DFT results

Formula; Space group; System; Theory; Result; experimental value
GaZnMgCuS4; #82; -; DFT (PBEsol); average volume per atom 19.5 A^3/atom; -
LaRbF4; #166; -; PET-MAD-S 1.6+D3(BJ) (machine-learned potential); average volume per atom 18.7 A^3/atom; LaRbF4 (Pnma): volume 16.84 Å³/atom (295 K, diffraction)
delta-tungsten mononitride; #187; -; DFT (PBE); average volume per atom 10.4 A^3/atom; volume 10.23 Å³/atom (diffraction)
α-tin(111) surface; #227; 11.3 Å film, hydrogen-capped; DFT (PBEsol); "centre-to-centre vertical distance between the film's highest and lowest atoms other than hydrogen 8.343 Å; closest contact distance among atoms other than hydrogen 2.809 Å"; -
MoWSSe3; #156; molybdenum-site vanadium, 1 in 4; PBE+D3(BJ); "cell parameter a 3.255 Å; c-axis lattice parameter 12.42 Å; average bond length at the dopant site (6 nearest neighbors) 2.419 Å; atomic volume change ΔΩ/Ω0 -0.837 %"; -
Zr2Si; I4/mcm; -; DFT (PBEsol); "cell parameter a 6.557 Å; c-axis lattice parameter 5.268 Å"; a = 6.612 Å (tetragonal)
zinc silicon nitride(11-20) surface; #156; 9.1 Å film; DFT (PBEsol); surface energy γ 1.14 J m⁻²; -
TiNbGeSi3; C2; -; r2SCAN meta-GGA; DOS within ~0.2 eV of EF 0.260 states/eV per atom; -